Calculated properties

Calculations on dolomite-type MgCdC2O6 (under +1.8% shear between [1-100] and [0001]) with WC yield an energy difference ΔE with respect to the unstrained lattice of 0.480 meV atom⁻¹ and a stress in shear of 0.771 GPa.
Calculations on AuCu9In2 in Cmmm (external pressure of 6 GPa) with r²SCAN yield a mean density of states in a window of roughly ±0.4 eV centred on E_F of 0.288 states/eV per atom.
With GGA-PBE, we obtain for ZnCo3C in Pm-3m a formation energy from the elements of -0.04 eV atom⁻¹.
Calculations on Cd2SSe in P4/mmm with GGA-PBEsol yield a compression modulus of 77 GPa.
With GGA-PBE, we obtain for Rb5Cl4I in P4/mmm a lowest zone-centre optic mode frequency (negative when imaginary) of -30.09 cm^-1.
With SCAN, we obtain for BaTiS3 (barium titanium sulfide) in R3m a volume of 22.7 A^3/atom. In the lab, BaTiS3 (P63/mmc) shows a volume of 22.92 Å³/atom (diffraction).
With LAK, we obtain for MgSnO2 in P4mm a theoretical energy gap of 2.04 eV.
With HSE06@PBE, we obtain for HgZnS2 in Cm ((001)-plane biaxial strain: +0.8%) a theoretical energy gap of 1.46 eV.